Calculated properties

Compound  Symmetry  Case  Theory  Remark  Result  measured
ScGaN2  R-3m  -0.5% biaxial strain in the (0001) plane  PBEsol  -  elastic modulus C33 440.5 GPa; elastic modulus C44 86.03 GPa; strain energy per atom 0.885 meV atom⁻¹; average in-plane normal stress (+ tensile, − compressive) -2.646 GPa; Voigt-Reuss-Hill Poisson ratio ν_VRH 0.291; isotropic aggregate VP 8.024 km/s  -
Li2O  Fm-3m, no. 225  biaxial ε∥ = -1%, (001) plane  LDA  -  volume per atom 7.8 Å3/atom  unstrained Li2O (Fm-3m): volume 8.26 Å³/atom (diffraction)
CsCl-type AgCd  -  external pressure of 3 GPa  WC  -  volume per atom 17.6 Å3/atom  AgCd (Pm-3m) at ambient pressure: volume 18.46 Å³/atom (diffraction)
B3N2P  I-4m2  -  AM05  doubtful  harmonic mean of the directional hole effective masses 0.268 mₑ  -
GaBAsSb  R3m  +2.4% biaxial strain in the (0001) plane  r²SCAN  -  strain energy per atom 14.30 meV atom⁻¹; average in-plane normal stress (+ tensile, − compressive) 4.433 GPa  -
hexagonal ZnS  -  biaxial ε∥ = +2%, (0001) plane  PBEsol  without LO-TO splitting  ω_max(Γ) 332 cm⁻¹  unstrained ZnS (F-43m): highest zone-centre phonon 278 cm⁻¹ (at 16 K, by Raman scattering)
Mg3Sb2  P-3m1  +3% biaxial strain in the (0001) plane, other dimensions held  r²SCAN  -  theoretical VBM–CBM gap 0.34 eV  unstrained Mg3Sb2 (α, P-3m1): band gap 0.82 eV (298 K)
AlBN2  R3m  -1.5% biaxial strain in the (0001) plane  MS2  -  volume per atom 7.9 Å3/atom  -
B20 CoSi  P213, no. 198  -  PBEsol  -  bulk modulus 242 GPa  bulk modulus 207 GPa
rock salt ZrC  Fm-3m, no. 225  -  PBE  -  bulk modulus 225 GPa  bulk modulus 206 GPa (298 K)
defect chalcopyrite ZnGa2Te4  I-4  -  PET-OMAD-S (machine-learned potential)  -  G_VRH 20.63 GPa; VRH-averaged elastic modulus E 51.18 GPa; elastic modulus C11 49.64 GPa; elastic modulus C12 21.94 GPa; elastic modulus C13 25.13 GPa; elastic modulus C33 52.72 GPa  -
KF  Fm-3m, no. 225  external pressure of 10 GPa  PBE  doubtful  mean linear thermal expansivity at 300 K 12.46 ppm/°C; Grüneisen constant γ at 300 K 1.182  KF (Fm-3m) at ambient pressure: linear thermal expansion coefficient 31.7 10⁻⁶/K (295 K, compiled room-temperature measurements), Grüneisen parameter 1.45 (298 K, thermal expansion)
Li2CN2  I4/mmm  -3% biaxial strain in the (001) plane  r²SCAN  -  harmonic mean of the directional hole effective masses 1.094 mₑ; strain energy per atom 5.898 meV atom⁻¹; average in-plane normal stress (+ tensile, − compressive) -2.141 GPa  -
chalcopyrite ZnSnP2  -  -  PET-OMAD-S (machine-learned potential)  without LO-TO splitting  ω_max(Γ) 346 cm⁻¹  -
TlBiTeSe  C2/m, no. 12  -  PBEsol  -  transverse wave speed cT in a polycrystalline solid 1.602 km/s; Debye temperature from elastic constants 168.8 K  -
InGaN2  P-4m2, no. 115  -  PBEsol  -  Debye temperature from elastic constants 466.5 K  -
antiperovskite Rb3AuO  Pm-3m, no. 221  -  PBEsol  -  lowest zone-center optical phonon frequency (negative if imaginary) 27.40 cm⁻¹  -
rock-salt NbC  Fm-3m  -  r²SCAN  -  volume per atom 11.3 Å3/atom  volume 11.16 Å³/atom (diffraction)
MgAg2Al  Fm-3m  -  PBEsol  -  volume per atom 16.6 Å3/atom  -
Li3AgBr4  Pm-3m, no. 221  -  PBEsol  -  static k value 16.8  -
CoMoSi4  P4/mmm, no. 123  -  PBE  -  volume per atom 12.8 Å3/atom  -
Al3Cu  Pm-3m  -  PBEsol  -  mass per unit volume 4.066 g/cm^3; avg. NN distance rNN 2.753 Å; length of lattice vector a 3.893 Å; mean separation ⟨d⟩ between copper and its 12 closest neighbors 2.753 Å; mean separation ⟨d⟩ between aluminum and its 12 closest neighbors 2.753 Å  -
TaNbSi2  Fm-3m  -  PET-OMat-S (machine-learned potential)  -  volume per atom 15.8 Å3/atom  -
Ti2AlN  P63/mmc  -  PBEsol  -  basal-plane ρe-ph at 300 K 16.52 uOhm cm; c-axis electron-phonon resistivity at 300 K 22.40 uOhm cm; λe-ph 0.265; average distance an electron travels between collisions at 300 K 8.695 nm  resistivity 25 μΩ cm (MAX phase, 300 K, residual resistivity ratio 8.5), resistivity 25 μΩ cm (ceramic)
Zr2CN  P4/mmm, no. 123  -  PBEsol  -  length of lattice vector a 3.262 Å; c-axis length 4.615 Å; mass per unit volume 7.050 g/cm^3; avg. NN distance rNN 2.307 Å  -
orthorhombic PtSi  Pnma  -  PBEsol  without LO-TO splitting  ω_max(Γ) 411 cm⁻¹  -
TaW7  Im-3m, no. 229  -  r²SCAN  -  Voigt-Reuss-Hill Poisson ratio ν_VRH 0.291; isotropic aggregate VP 5.153 km/s; transverse wave speed cT in a polycrystalline solid 2.796 km/s; Debye temperature from elastic constants 367.7 K  -
zinc blende BN  -  +2.4% strain applied along the [001] axis  PBEsol  -  theoretical VBM–CBM gap 4.03 eV  unstrained BN (zincblende, F-43m): band gap 6.4 eV (300 K, indirect)
Na2Te  Fm-3m, no. 225  external pressure of 4 GPa  AM05  -  theoretical direct gap Eg,dir 2.571 eV  -
Au2S  Pn-3m, no. 224  external pressure of 1 GPa  PBEsol  -  volume per atom 23.6 Å3/atom  Au2S (Pn-3m) at ambient pressure: volume 21.09 Å³/atom (diffraction)
HfPtSi  Pnma  -  PBEsol  -  bulk modulus 210 GPa  -
alpha-NaFeO2-type KBiS2  -  cell parameters taken from TlBiS2  revPBE  -  electron effective mass m* 0.26 mₑ  -